Computed values

1. SnZnO2, free-standing 2D crystal: PBEsol (remark: doubtful) conduction band minimum below the vacuum level 5.59 eV
2. YTiCoNi [Pmc21]: SevenNet-0 (machine-learned potential) lowest zone-centre optic mode frequency (negative when imaginary) 52.31 1/cm
3. Zr3Si3N8 [R3]: PET-OMat-S (machine-learned potential) stiffness matrix element C44 81.77 GPa, polycrystalline Poisson's ratio ν (Hill average) 0.282, longitudinal sound speed in the polycrystalline material 7.289 km s⁻¹, transverse sound velocity vt of the polycrystalline aggregate 4.018 km s⁻¹, elastic Debye temperature θD 581.7 K
4. ThB12 (thorium dodecaboride) [Fm-3m], pressurized to 10 GPa: vdW-DF-cx calculated E_gap 0.00 eV
5. In2Ga2SSe3 [P3m1]: PBE+D3(BJ) unit-cell edge length a 3.852 Å, unit-cell parameter c 16.17 Å, ρ 5.100 g cm⁻³, mean NN distance 2.542 Å, shortest center-to-vertex distance in the In coordination polyhedron 2.619 Å, maximum first-shell bond length around indium 2.625 Å
6. LiCuO [Cmcm]: PBEsol calculated Eg^dir 1.181 eV
7. Ta3Hf2C5 [I4/mmm]: PET-MAD-S 1.6 (machine-learned potential) volume per atom 11.6 Å³/atom
8. InTiF4 [P-43m]: LAK net spin moment 0.17 μ_B/atom
9. Ta3Mo3N4 [P4mm], shear strain of +4.5% between the [001] and [110] directions: PBEsol mean NN distance 2.150 Å, shortest center-to-vertex distance in the Mo coordination polyhedron 2.118 Å, maximum first-shell bond length around molybdenum 2.225 Å
10. AgGaSeTe [P3m1], -0.8% [0001] uniaxial strain: PET-OMat-S (machine-learned potential) E_strain 0.260 meV/atom, longitudinal stress in uniaxial tension (+) or compression (−) -0.428 GPa
11. PbO, sheet, on the lattice of SnO: PBE conduction band minimum below the vacuum level 1.27 eV
12. elpasolite cesium lithium lanthanum chloride [Fm-3m]: PBE0@PBE (remark: doubtful: the result may have an error that comes from the set-up or the analysis) calculated Eg^dir 8.996 eV
13. wurtzite SiGe [P63mc], +2.4% [11-20] uniaxial strain: Tersoff (force field) lowest zone-centre optic mode frequency (negative when imaginary) 123.0 1/cm
14. YAlO3 (yttrium monoaluminate) [R-3c]: PBEsol0 calculated Eg^dir 7.481 eV
15. diamond-cubic germanium [Fd-3m], pressurized to 1.5 GPa: PBE0 calculated Eg^dir 1.634 eV
16. InAlNSb [P3m1]: r2SCAN (remark: doubtful) average Fermi velocity 4.285 10⁵ m/s
17. LiAg3Cl2Br2 [P4mm]: PBE volume per atom 22.9 Å³/atom
18. InBN2 [R32]: rev-vdW-DF2 N(E) within ~0.4 eV of EF 0.130 states/eV per atom
19. Mo3ReS8 [Imm2], +0.5% equibiaxial strain in (010): PBE+D3(BJ) calculated E_gap 0.00 eV
20. HfTiZr2O8 [P-1], +1.5% equibiaxial strain in (001): r2SCAN maximum first-shell bond length around oxygen 2.127 Å, out-of-plane strain ε⊥ for the (001) orientation -1.165 %
21. YSc2In2N5 [Immm], -1% equibiaxial strain in (100): PBEsol calculated Eg^dir 1.262 eV
22. YGePI2 [P-6m2], pressurized to 6 GPa: r2SCAN+rVV10 calculated E_gap 0.34 eV
23. Ba2YNbO6 [Fm-3m], +0.5% biaxial strain in the (111) plane: r2SCAN volume per atom 15.2 Å³/atom; vs measured: unstrained Ba2YNbO6 (Fm-3m): volume = 14.99 Å³/atom (diffraction)
24. GeSi5N8 [Pm], +2.4% biaxial strain in the (010) plane: GFN1-xTB (tight binding) calculated Eg^dir 3.341 eV